{"formula": "C10H2CuF12O4", "sg": "P-1", "case": "at 3 GPa", "xc": "rVV10", "net spin moment [Bohr magnetons per atom]": 0.03}
{"formula": "vanadium(IV) oxide (VO2)", "sg": "Pa-3", "case": "keeping the SnO2 lattice", "xc": "TPSS", "net spin moment [Bohr magnetons per atom]": 0.33}
{"formula": "wurtz-kesterite Ag2FeSiS4", "case": "parallel spin alignment", "xc": "HSE06", "net spin moment [Bohr magnetons per atom]": 0.50}
{"formula": "Fe2CrCSn", "sg": "P4/mmm", "xc": "r²SCAN+SOC", "net spin moment [Bohr magnetons per atom]": 0.94}
{"formula": "CsRb2MnO4", "sg": "I-42m", "case": "at 1 GPa", "xc": "LAK", "net spin moment [Bohr magnetons per atom]": 0.25}
{"formula": "ScMnNi4", "sg": "F-43m", "xc": "LDA", "net spin moment [Bohr magnetons per atom]": 0.87}
{"formula": "CaFeSb2O6", "sg": "R3", "xc": "LDA+U", "net spin moment [Bohr magnetons per atom]": 0.40}
{"formula": "Mn5B2", "sg": "C2/c", "case": "+2% uniaxial strain parallel to [010]", "xc": "HSE12s", "remark": "doubtful: the result may owe much to the strain of another method's geometry", "net spin moment [Bohr magnetons per atom]": 2.34}
{"formula": "CrPtF6", "sg": "P-1", "case": "(100)-layered antiferromagnetic order", "xc": "HSE06", "net spin moment [Bohr magnetons per atom]": 0.12}
{"formula": "infinite-layer LaNiO2", "xc": "r²SCAN", "net spin moment [Bohr magnetons per atom]": 0.24}
{"formula": "FePtPdCu", "sg": "I-4m2", "xc": "PBEsol", "net spin moment [Bohr magnetons per atom]": 0.96}
{"formula": "UCu2Si2", "sg": "I4/mmm", "xc": "PBEsol", "net spin moment [Bohr magnetons per atom]": 0.46, "lab value": "saturation moment per atom = 0.31 μB (single crystal, 4.2 K, magnetisation)"}
{"formula": "MoPtCo", "sg": "P21/m", "xc": "AM05", "net spin moment [Bohr magnetons per atom]": 0.19}
{"formula": "NaTbTe2", "sg": "R-3m", "xc": "PBEsol", "net spin moment [Bohr magnetons per atom]": 1.50}
{"formula": "Ti3VTe6", "sg": "R-3", "xc": "PBEsol", "net spin moment [Bohr magnetons per atom]": 0.18}
{"formula": "Na2LiFeH6", "sg": "Fm-3m", "xc": "r²SCAN+SOC", "net spin moment [Bohr magnetons per atom]": 0.10}
{"formula": "Fe7Ni", "sg": "Cmmm", "case": "+3.6% biaxial strain in the (001) plane", "xc": "vdW-DF-C09", "net spin moment [Bohr magnetons per atom]": 2.07}
{"formula": "Fe2YO", "sg": "Imma", "xc": "PBEsol", "net spin moment [Bohr magnetons per atom]": 0.15}
{"formula": "MnNi7", "sg": "Fm-3m", "xc": "LDA", "net spin moment [Bohr magnetons per atom]": 0.88}
{"formula": "Fe3Ir2Ni5", "sg": "P3m1", "case": "+1.5% uniaxial strain along [0001]", "xc": "PBEsol", "net spin moment [Bohr magnetons per atom]": 1.00}
{"formula": "potassium ferrate(V) (K3FeO4)", "sg": "I4/mmm", "xc": "HSE03", "net spin moment [Bohr magnetons per atom]": 0.62}
{"formula": "HfFeNi6", "sg": "P4/mmm", "case": "+2% uniaxial strain parallel to [001]", "xc": "r²SCAN", "net spin moment [Bohr magnetons per atom]": 0.66}
{"formula": "Nb3VCrN5", "sg": "R3m", "xc": "HSE06", "net spin moment [Bohr magnetons per atom]": 0.44}
{"formula": "Y2TiLi6", "sg": "P6/mmm", "xc": "LDA", "net spin moment [Bohr magnetons per atom]": 0.00}